DFT results

Within DFT-r2SCAN, NiPd$_3$Au$_3$Al [C222] is found to have a formation energy of -0.30 eV atom⁻¹.
Within DFT-PBEsol, L12 Fe$_3$Ga (-1.5% uniaxial strain along [111]) is found to have a D(E) averaged from about 0.2 eV below to about 0.2 eV above E$_F$ of 0.565 states/eV per atom, a mean Fermi velocity ⟨v$_F$⟩ of 2.647 10⁵ m/s, a near-E$_F$ spin polarization of -0.64 %, a maximum atom-resolved spin moment of 2.291 μ_B, a magnetocrystalline anisotropy per atom (positive favours an easy axis over an easy plane) of -0.010 meV/atom and a MAE per unit volume (positive for easy-axis anisotropy) of -0.134 MJ/m³. Experiment gives unstrained Fe3Ga (Fm-3m) an ordered moment of 1.7 μB (for Fe).
Pt$_3$Ni$_4$ [Immm] (spins alternating (110) planes) was studied in DFT-r2SCAN, where its volume equals 12.8 Å³ per atom.
SrMg$_2$Hg$_2$ [I4/mmm] (+2.4% biaxial strain in the (100) plane) was studied in HISS (remark: doubtful: the k-mesh, or the interpolation on it, may be too coarse), where its D(E) averaged from about 0.2 eV below to about 0.2 eV above E$_F$ equals 0.506 states/eV per atom, its strain energy E$_s$ equals 6.927 meV/atom and its mean in-plane stress (negative in compression) equals 0.236 GPa.
Sb2S3 [P21/m] was studied in r2SCAN+D3(BJ), where its directional harmonic mean hole mass ⟨1/m$_h$*⟩⁻¹ equals 0.260 m₀ and its median optical excitation energy equals 3.106 eV.
Within PET-OMat-S (machine-learned potential), YFeB [P4/nmm] (at 8 GPa) (remark: doubtful: it relaxed to a cell whose proportions differ from the given one's by over 8%) is found to have a volume of 14.5 Å³ per atom.
Mo$_3$NbCN$_2$ [Imm2] was studied in PET-OMat-S (machine-learned potential), where its G$_H$ equals 120.8 GPa, its polycrystalline Young's modulus (Hill) equals 319.4 GPa, its Poisson's ratio from the Hill-averaged bulk and shear moduli equals 0.322, its polycrystalline longitudinal sound velocity equals 7.265 km s⁻¹, its transverse acoustic velocity v$_T$ in polycrystalline form equals 3.720 km s⁻¹ and its Debye temperature from elastic constants equals 550.7 K.
Within DFT-r2SCAN, NiAu$_8$ [I4/mmm] is found to have a formation energy of 0.04 eV atom⁻¹.
MgPd$_5$Al$_2$ [I4/mmm] was studied in DFT-r2SCAN (remark: doubtful: the average over energy may be far from the value at the Fermi level itself, and can even change the other way), where its D(E) averaged from about 0.2 eV below to about 0.2 eV above E$_F$ equals 0.327 states/eV per atom.
Within vdW-DF-cx, CoSnF$_6$ [I4/m] (spins alternating (110) planes) is found to have a net magnetization of 0.00 Bohr magnetons per atom.
Nb3Ag4 [I4/mmm] was studied in DFT-PBEsol, where its D(E) averaged from about 0.2 eV below to about 0.2 eV above E$_F$ equals 0.652 states/eV per atom.
Re$_3$Pt$_{12}$Cu [P4/mmm] (+3% shear strain between [001] and [100]) was studied in PBEsol+SOC, where its D(E) averaged from about 0.4 eV below to about 0.4 eV above E$_F$ equals 1.095 states/eV per atom.